In experiments on MgAl2S4 (Pnma), the volume is 19.10 Å³/atom (diffraction). r²SCAN gives spinel MgAl2S4 a volume of 19 Å³/atom.